Simulation summary

| formula | symmetry | system | method | remark | result | measured |
|---|---|---|---|---|---|---|
| zincblende cadmium telluride | - | ε_biax = +1.5% in the (001) plane, all other strains zero | DFT-LDA | without LO-TO splitting | ω_max(Γ) 144 1/cm | unstrained CdTe (F-43m): highest zone-centre phonon 141 cm⁻¹ (Raman scattering) |
| Ta5Nb2Ru7 | P4/mmm, No. 123 | (001) in-plane biaxial strain of +3% | MACE-MPA-0 (machine-learned potential) | - | average volume per atom 16.5 Å³/atom | - |
| VFeSb | F-43m, No. 216 | - | DFT (PBE) | - | mass density 7.811 g cm⁻³; average nearest-neighbour interatomic distance 2.508 angstrom; a-axis lattice constant 5.793 angstrom; ⟨d⟩ from the V site to its 4 NNs 2.508 angstrom | a = 5.826 Å (polycrystal, 300 K, powder XRD) |
| cubic CoSe2 | Pa-3 | - | DFT (PBEsol) | - | mass density 7.671 g cm⁻³; average nearest-neighbour interatomic distance 2.368 angstrom; a-axis lattice constant 5.727 angstrom; ⟨d⟩ from the Se site to its 3 NNs 2.368 angstrom | density 7.162 g/cm³ (trogtalite, 298 K, X-ray cell volume), a = 5.86 Å (cP12) |
| HfSn2SiO8 | Cmmm, No. 65 | (001) in-plane biaxial strain of -1.5% | DFT (PBEsol) | - | frequency of the lowest Γ-point optical mode (negative values denote imaginary frequencies) -26.59 1/cm; ε_∞ (isotropic average) 4.372; polarization-averaged long-wavelength refractive index 2.091 | - |
| Mg3Zn3SSe5 | Cm, No. 8 | ε_biax = +2.25% in the (001) plane, all other strains zero | HSE06@PBE | - | calculated smallest direct gap 2.446 eV | - |
| wurtzite cadmium sulfide | - | ε_biax = +2.4% in the (11-20) plane, all other strains zero | DFT (PBEsol) | - | frequency of the lowest Γ-point optical mode (negative values denote imaginary frequencies) 47.08 1/cm | - |
| In5GaN6 | Pmm2 | - | GFN1-xTB (tight binding) | - | bulk modulus 80 GPa | - |
| AlB4N5 | Cm, No. 8 | - | rev-vdW-DF2 | - | a-axis lattice constant 9.836 angstrom; b lattice parameter 2.605 angstrom; cell length c 8.253 angstrom; mass density 2.518 g cm⁻³; average nearest-neighbour interatomic distance 1.468 angstrom; lattice angle β of the conventional cell 119.0 deg | - |
| In4P2AsSb | R3m, No. 160 | (0001) in-plane biaxial strain of -0.8% | DFT (PBE) | - | a-axis lattice constant 4.335 angstrom; cell length c 43.19 angstrom; mass density 5.088 g cm⁻³; average nearest-neighbour interatomic distance 2.633 angstrom; shortest bond length from Sb to its first coordination sphere 2.766 angstrom; distance from Sb to its farthest first-shell neighbor 2.861 angstrom | - |
| MgZn2O3 | P-3m1, No. 164 | P = 6 GPa | DFT (PBE) | without LO-TO splitting | ω_max(Γ) 566 1/cm | - |
| BaTiO2S | Pmm2, No. 25 | (010) in-plane biaxial strain of -2.4% | DFT (PBE) | - | average volume per atom 17.5 Å³/atom | - |
| Sc3Zn2CdGa3O12 | Cm, No. 8 | uniaxially strained by -1% along [010] | HSE06 hybrid DFT | - | calculated band gap E_g 3.91 eV | - |
| In3P2As | P3m1, No. 156 | - | DFT-LDA | - | average volume per atom 25.8 Å³/atom | - |
| hexagonal tungsten disilicide | - | - | DFT (PBE) | - | frequency of the lowest Γ-point optical mode (negative values denote imaginary frequencies) 151.2 1/cm | - |
| ZrCo2 | Fd-3m, No. 227 | fixed TiCo2 cell | DFT (PBEsol) | - | N(E_F) 1.072 states/eV per atom | - |
| bismuth oxychloride | - | two-dimensional crystal | r2SCAN meta-GGA | - | calculated smallest direct gap 4.011 eV | - |
| TiV3O8 | P2/m, No. 10 | (001) in-plane biaxial strain of +0.5% | r2SCAN meta-GGA | - | distance from O to its farthest first-shell neighbor 2.005 angstrom; lattice strain perpendicular to the (001) planes -0.613 % | - |
| Hf2ZrMoN4 | P-6m2 | P-6m2 order with 0% unlike pairs | PET-OMAD-S (machine-learned potential) | - | formation enthalpy -1.28 eV per atom | - |
| ScTi4TaGa8 | C2/m | -3% uniaxial strain along [001], other dimensions held | DFT (PBE) | - | average nearest-neighbour interatomic distance 2.607 angstrom; shortest bond length from Ti to its first coordination sphere 2.652 angstrom; distance from Ti to its farthest first-shell neighbor 2.742 angstrom | - |
| Mg16GdGa12 | I-43m, No. 217 | - | PBE+U | - | formation enthalpy -0.17 eV per atom | - |
| wurtzite AlSb | P63mc | - | r2SCAN meta-GGA | - | Voigt–Reuss–Hill shear modulus 31.78 GPa; Hill-averaged Young's modulus 80.10 GPa; elastic constant C11 102.4 GPa; elastic constant C12 37.24 GPa; elastic constant C13 25.81 GPa | AlSb (zincblende, F-43m): shear modulus 31.1 GPa (isotropic polycrystal average), Young's modulus 79.4 GPa (isotropic polycrystal average) |
| SnSSe | - | two-dimensional crystal | DFT (PBE) | doubtful | ionization energy 6.03 eV | - |
| rubidium hexaiodotellurate | Fm-3m, No. 225 | - | DFT (PBE) | without LO-TO splitting | ω_max(Γ) 157 1/cm | - |